Simulation summary

ZB InP, at 2 GPa | PBEsol (remark: without LO-TO splitting) | maximum zone-center phonon frequency (no LO-TO splitting) 307 cm⁻¹ [experimental value: InP (zincblende, F-43m) at ambient pressure: highest zone-centre phonon = 308.2 cm⁻¹ (4.2 K, quoted from earlier work)]
cadmoselite (CdSe) | HSEsol | calculated minimum vertical band gap 1.478 eV [experimental value: band gap = 1.74 eV (α, 298 K)]
orthorhombic SiGe in Imm2 | PBEsol | Θ_D (elastic) 387.4 K
In2GaPAs2 in I-4m2 | PBEsol | softest optical mode frequency at q = 0 (negative if unstable) 55.23 cm⁻¹
HfTaNb2C4 in I-4m2 | PBEsol | ΔH_f -0.75 eV/atom
2H-SiC, at 6 GPa | PBE | softest optical mode frequency at q = 0 (negative if unstable) 256.3 cm⁻¹
tetragonal LiBSiO4 in I-4, -0.8% biaxial strain in the (001) plane | PET-OMAD-S (machine-learned potential) | κ_l,avg (300 K) 23.44 W m-1 K-1 | in-plane (⊥ c) lattice thermal conductivity at 300 K 23.93 W m-1 K-1 | c-axis lattice thermal conductivity at 300 K 22.46 W m-1 K-1 | mean κ_lat of the monoisotopic crystal at T = 300 K 23.93 W m-1 K-1
cubic SnAu2Y in Fm-3m | optB88-vdW | ΔH_f -0.69 eV/atom
cubic ZnLa in Pm-3m, at 2 GPa | LDA | electronic density of states near the Fermi level (within about 0.2 eV) 0.947 states/eV per atom | Fermi-surface average of v_F 4.732 10⁵ m/s
Li2O in Fm-3m | PBEsol (remark: doubtful) | κ_l,avg (300 K) 19.37 W m-1 K-1 | mean κ_lat of the monoisotopic crystal at T = 300 K 19.95 W m-1 K-1
tetragonal WTaN in P4/nmm | PET-OMAD-S (machine-learned potential) | atomic volume 12.3 A^3/atom
tetragonal HfSiS in P4/nmm | PBEsol | atomic volume 16.2 A^3/atom [experimental value: volume = 16.52 Å³/atom (diffraction)]